Compound	Space group	System	Theory	Result	expt.
manganese thiochromite	I41/amd, no. 141	-	r²SCAN0	computed largest E_g near the Fermi energy 2.682 eV; computed energy separation between the highest filled and lowest empty states 2.682 eV; largest local magnetic moment (spin contribution) 4.451 Bohr magnetons	MnCr2S4 (Fd-3m): ordered moment = 4.7 μB (powder, for Mn, 4.2 K, neutron diffraction)
HfZr3O8	Amm2	-	HSE06@PBE	computed largest E_g near the Fermi energy 6.166 eV; computed energy separation between the highest filled and lowest empty states 6.166 eV	-
ZrHfSi2O8	I-4, no. 82	gallium on the silicon site (site 1 of 2), 1 of 4 replaced	DFT (PBE)	substitutional energy 4.61 eV	-
PbSnS2	R-3m	(10-10) surface, 4.8 Å film	LAK	ionisation energy 4.92 eV	-